r2SCAN+U predicts that ZnMnTi2O6 (R3) has a magnetic moment per atom of 0.00 μ_B/atom.

r²SCAN gives alpha-ZrPt a ΔE_f of -1.21 eV atom⁻¹. In experiments on it, the formation enthalpy is -190 kJ/mol, or -0.99 eV/atom.

r2SCAN+U gives strontium cobalt vanadate (I41/acd) a ΔE_f of -2.31 eV atom⁻¹.

r²SCAN gives TiMoAl6 (P4/mmm) a cell volume per atom of 15.1 A^3/atom.

r²SCAN gives Sc5Sn4 (111) (Pnma) a surface formation energy of 1.13 J m⁻².

r2SCAN+U gives Ba2Ti13O22 (Cc) a cell volume per atom of 11.6 A^3/atom. In experiments on Ba2Ti13O22 (Cmce), the volume is 11.20 Å³/atom (diffraction).

r²SCAN predicts that La3MoSi6O18 (P3) has a cell volume per atom of 13.9 A^3/atom.

r²SCAN gives Sc4TaRu5 (P4/mmm) a D_calc of 8.90 g/cc, a decomposition energy (negative if stable) of 18 meV per atom, a cohesive energy per atom of 6.18 eV atom⁻¹ and a D(E_F) of 0.49 per eV per atom.

r2SCAN+rVV10 predicts that Cu3Sn4 (C2/m) has a cell volume per atom of 19.4 A^3/atom.

r²SCAN predicts that layered perovskite Li2SrTa2O7 (001) (I4/mmm) has a surface formation energy of 0.89 J m⁻².

r²SCAN gives WAlSi (P3212) a G of 139 GPa and a Young's modulus E of 341 GPa.

r²SCAN predicts that SmNb2N4 (111) (Cmcm) has an E_vac − E_F of 3.58 eV.